DFT results

Formula; Functional; Remark; Lattice parameter a [Å]; b-axis lattice constant [Å]; Unit-cell edge length c [Å]; experiment
double perovskite NaLa2RuO6; r2SCAN meta-GGA; not the ground state; 5.604; 5.930; 9.744; a = 5.596, b = 5.91, c = 8.001 Å (monoclinic double perovskite, 4 K, P21/n setting, neutron powder diffraction, on the paper's own axes)